First-principles data

DFT (LDA) predicts that ScIr6AsP3 [P-6] has a density of states within about 0.4 eV of the Fermi energy of 0.432 states/eV per atom.
MACE-MPA-0 (machine-learned potential) predicts that Fe2CoNiB4 [Pm] (remark: without LO-TO splitting) has an ω_max(Γ) of 715 1/cm.
PBE0@PBE gives wurtzite MgTe a theoretical E_gap of 3.91 eV. In the lab, it shows a band gap of 3.49 eV (β, wurtzite, direct).
PET-OMat-S (machine-learned potential) predicts that ordered Zr0.25Ti0.75O2 [P-4m2] has a V/N of 12.4 Å^3/atom.
MACE-MPA-0 (machine-learned potential) predicts that Pb2TiSnO6 [Pmm2] (+1% [100] uniaxial strain) has a V/N of 13.8 Å^3/atom.
DFT-PBEsol predicts that Cs2CdPbBr6 [P4/mmm] has a V/N of 36.9 Å^3/atom.
DFT-PBE predicts that WTeO6 [R-3] (+2% equibiaxial strain in (0001)) has a theoretical E_gap of 1.49 eV.
DFT-PBEsol gives Li2TaOsO6 [R3] a lattice parameter a of 5.130 Å, a c-axis length of 13.59 Å, a density of 7.738 g/cm^3 and an average nearest-neighbor distance ⟨d_NN⟩ of 1.961 Å.
DFT-PBEsol gives LaCuS2 [P21/c] (-2% [010] uniaxial strain) a harmonic average of the effective mass of holes over crystal directions of 0.458 m_0, an E(ε) − E(0) of 2.952 meV/atom and an applied uniaxial stress (σ > 0 for tension) of -2.319 GPa.
PBE+D3(BJ) predicts that PbGa4Te7 [P-3m1] has a V/N of 26.9 Å^3/atom.
DFT-PBE gives RuNiAl2 [P4/mmm] (+1.2% uniaxial strain along [001]) (remark: doubtful: it includes the strain energy of another functional's geometry) an E(ε) − E(0) of -2.676 meV/atom.
revPBE predicts that SnGeO4 [Cmmm] (+1.5% biaxial strain in the (001) plane) has a theoretical E_gap of 0.92 eV.
DFT-r2SCAN gives K2AuScCl6 [Fm-3m] a harmonic average of the effective mass of holes over crystal directions of 0.832 m_0.
MACE-MPA-0+D3(BJ) (machine-learned potential) predicts that TiSnS3Se [P3m1] has an elastic stiffness constant C44 of 9.06 GPa and a Poisson's ratio (Voigt–Reuss–Hill average) of 0.239.
DFT-PBE predicts that a sheet of GeSb2SeTe3 (remark: doubtful) has a conduction band minimum below the vacuum level of 4.89 eV.
PBE+D3(BJ) predicts that alpha-TiNBr [Pmmn] (-1.5% biaxial strain in the (001) plane) has a longest Ti bond length in the first coordination shell of 2.001 Å and a perpendicular strain ε_⊥ along the (001) normal of 1.193 %.
EAM (force field) predicts that Ti3Mo3Co7 [R3m] (+0.75% biaxial strain in the (11-20) plane) has a V/N of 13.8 Å^3/atom.
DFT-PBEsol gives HfWSiGe [Pmmm] (remark: doubtful: it includes the strain energy of another functional's geometry) an E_form of -0.13 eV/atom.
DFT-r2SCAN gives InGa2AlSb4 [R3m] a lattice parameter a of 4.419 Å, a c-axis length of 43.39 Å, a density of 5.215 g/cm^3, an average nearest-neighbor distance ⟨d_NN⟩ of 2.680 Å, a shortest Al–X distance (X in the first shell) of 2.665 Å and a longest Al bond length in the first coordination shell of 2.692 Å.
PBE+D3(BJ) gives W3MoSe6Te2 [Pmm2] (-2% [001] uniaxial strain) a V/N of 20.7 Å^3/atom.
rigid-ion Morse (force field) gives BaSrZr2O6 [Pmm2] (-0.75% equibiaxial strain in (001)) (remark: doubtful) a V/N of 14.4 Å^3/atom.
r2SCAN+rVV10 gives WMo3SeTe7 [P3m1] (+1.5% biaxial strain in (0001), no Poisson relaxation) a harmonic average of the effective mass of holes over crystal directions of 1.144 m_0, an E(ε) − E(0) of 5.804 meV/atom and a ⟨σ_∥⟩ (tension positive) of 2.411 GPa.
DFT (LDA) gives PbSi5N8 [Pm] a m_e* of 0.56 m_0.
r2SCAN+D3(BJ) predicts that Se [Pmma] (+1.5% equibiaxial strain in (001)) has a V/N of 24.0 Å^3/atom. In experiments on unstrained Se (P21/c), the volume is 28.47 Å³/atom (173 K, diffraction).